Calculated properties

Crystal & Space group & experiment & Theory & V/N [A^3/atom] \\
\hline
graphite (C) & P63/mmc & volume = 8.82 Å³/atom (diffraction) & rVV10 & 8.9 \\
orthorhombic yttrium monocarbide & Cmcm, No. 63 & - & r2SCAN & 16.2 \\
rhombohedral NiAg$_2$Cu$_4$ & R3m, No. 160 & - & EAM (force field) & 13.6 \\
orthorhombic ZnHgSeTe & Pmm2, No. 25 & - & PET-OMat-S (machine-learned potential) & 30.0 \\